rhombohedral RaSrS$_2$ (R$\bar{3}$m) by DFT (r2SCAN) -> cell volume per atom 31.7 A^3/atom
monoclinic NaLa$_2$TaS$_6$ (P2$_1$/c) by MACE-MPA-0+D3(BJ) (machine-learned potential) -> cell volume per atom 22.2 A^3/atom
monoclinic BaSrAg$_2$S$_2$Se (Cm), at 2 GPa by DFT (r2SCAN) -> cell volume per atom 25.9 A^3/atom
tetragonal K$_2$Ca$_2$BiAs (P4mm) by MACE-MPA-0+D3(BJ) (machine-learned potential) -> cell volume per atom 34.7 A^3/atom
rhombohedral zinc carbodiimide (ZnCN$_2$) (R$\bar{3}$m), -1.6% biaxial strain in the (11-20) plane by PET-MAD-S 1.6 (machine-learned potential) -> cell volume per atom 10.4 A^3/atom; vs lab value: unstrained ZnCN2 (I-42d): volume = 13.16 Å³/atom (293 K, diffraction)
hexagonal TiSn (P6$_3$/mmc) by rVV10 -> cell volume per atom 22.9 A^3/atom
tetragonal CaRu$_2$Ge$_2$ (I4/mmm) by DFT (r2SCAN) -> cell volume per atom 18.0 A^3/atom
monoclinic TeSe$_2$ (C2/m), +1% uniaxial strain along [001] by rVV10 -> cell volume per atom 28.6 A^3/atom
Ba2LuPO6 (Fm-3m) by DFT (LDA) -> cell volume per atom 12.2 A^3/atom
cubic distrontium germanide (Sr$_2$Ge) (Fm$\bar{3}$m), -1.5% uniaxial strain along [111] by DFT (r2SCAN) -> cell volume per atom 37.0 A^3/atom; vs lab value: unstrained Sr2Ge (Pnma): volume = 33.67 Å³/atom (diffraction)
tetragonal CaAgGa$_2$Ge (I4mm) by MACE-MPA-0 (machine-learned potential) -> cell volume per atom 20.8 A^3/atom
tetragonal Ti$_2$Ru$_3$Ga (P4/mmm) by hybrid DFT (HSE06) -> cell volume per atom 13.9 A^3/atom
rhombohedral AgAl$_4$ (R$\bar{3}$m), +2% uniaxial strain along [11-20] by OFR2 -> cell volume per atom 16.2 A^3/atom
monoclinic ordered Hf$_{0.25}$Ti$_{0.75}$NBr (Pm) by MACE-MPA-0+D3(BJ) (machine-learned potential) -> cell volume per atom 17.4 A^3/atom
trigonal Al$_3$PBiSb (P3m1) by r2SCAN+D4 -> cell volume per atom 26.9 A^3/atom
InGaAlN3 (Cm) by DFT (LDA) -> cell volume per atom 11.9 A^3/atom